DFT results

formula  symmetry  system  method  remark  result  expt.
NbIr2RuO8  Cmm2  -1.6% strain applied along the [001] axis  GGA-PBE  -  cell parameter a 6.543 Å; unit-cell parameter b 6.670 Å; unit cell dimension c 6.127 Å; ρ 8.774 g/cm³; ⟨dNN⟩ 1.987 Å; minimum first-shell coordination distance d_min of Ru 1.969 Å  -
Cd4Zn2S3Se3  P3m1  +0.75% biaxial strain in the (0001) plane  GGA-PBE  -  cell parameter a 4.199 Å; unit cell dimension c 20.52 Å; ρ 4.842 g/cm³; ⟨dNN⟩ 2.529 Å; minimum first-shell coordination distance d_min of S 2.358 Å; distance from sulfur to the furthest atom in its first coordination sphere 2.573 Å  -
ZrMoSi4  P2  -  r²SCAN  -  cell parameter a 4.817 Å; unit-cell parameter b 6.624 Å; unit cell dimension c 8.380 Å; ρ 5.581 g/cm³; ⟨dNN⟩ 2.565 Å; interaxial angle β in the conventional cell 90.82 deg  -
layered CrLiO2  R-3m  -  GGA-PBEsol  not the ground state  cell parameter a 2.913 Å; unit cell dimension c 14.18 Å; ρ 4.348 g/cm³; ⟨dNN⟩ 2.023 Å  a = 2.9, c = 14.43 Å (O3)
InAlPSb  Pmm2  -2% biaxial strain in the (001) plane  GGA-PBE  -  cell parameter a 4.161 Å; unit-cell parameter b 4.229 Å; unit cell dimension c 6.193 Å; ρ 4.488 g/cm³; ⟨dNN⟩ 2.528 Å; minimum first-shell coordination distance d_min of Sb 2.639 Å  -
NbTaLi2O6  R-3  +1.6% strain applied along the [1-100] axis  GGA-PBE  -  cell parameter a 5.271 Å; unit cell dimension c 13.78 Å; ρ 5.817 g/cm³; ⟨dNN⟩ 2.000 Å; minimum first-shell coordination distance d_min of Ta 1.997 Å; distance from tantalum to the furthest atom in its first coordination sphere 2.004 Å  -
CrAsO4F  Pnma  -  PBE+U  -  cell parameter a 7.540 Å; unit-cell parameter b 6.416 Å; unit cell dimension c 7.704 Å  -
h-BN  -  -3% strain applied along the [1-100] axis  rev-vdW-DF2  -  cell parameter a 2.458 Å; unit cell dimension c 6.530 Å; ρ 2.367 g/cm³; ⟨dNN⟩ 1.419 Å; minimum first-shell coordination distance d_min of B 1.419 Å; distance from boron to the furthest atom in its first coordination sphere 1.440 Å  unstrained BN (hexagonal (h-BN), P63/mmc): a = 2.504, c = 6.661 Å; unstrained BN (hexagonal, P63/mmc): density 2.28 g/cm³ (theoretical (X-ray) density)
PbSi4C3Ge2  R3m  under 6 GPa pressure  r²SCAN+rVV10  -  cell parameter a 3.111 Å; unit cell dimension c 51.29 Å; ρ 5.803 g/cm³; ⟨dNN⟩ 2.067 Å; minimum first-shell coordination distance d_min of Pb 2.364 Å; distance from lead to the furthest atom in its first coordination sphere 2.364 Å  -
NbW3Se8  P-6m2  +1% biaxial strain in the (0001) plane  r²SCAN+rVV10  -  cell parameter a 3.373 Å; unit cell dimension c 26.02 Å; ρ 8.268 g/cm³; ⟨dNN⟩ 2.554 Å; minimum first-shell coordination distance d_min of Se 2.545 Å; distance from selenium to the furthest atom in its first coordination sphere 2.581 Å  -
V3Se4  C2/m  +1% biaxial strain in the (001) plane  GGA-PBEsol  -  cell parameter a 13.21 Å; unit-cell parameter b 3.375 Å; unit cell dimension c 6.077 Å; ρ 6.388 g/cm³; ⟨dNN⟩ 2.470 Å; minimum first-shell coordination distance d_min of V 2.421 Å  V3Se4 (C2/m): a = 13.247, b = 3.463, c = 6.204 Å (single crystal, single-crystal structure refinement, on the paper's own axes)
BiCuSbCl  P3m1  under 1 GPa pressure  PBE+D3(BJ)  -  cell parameter a 3.985 Å; unit cell dimension c 8.270 Å; ρ 6.272 g/cm³; ⟨dNN⟩ 2.544 Å; minimum first-shell coordination distance d_min of Cl 2.375 Å; distance from chlorine to the furthest atom in its first coordination sphere 2.375 Å  -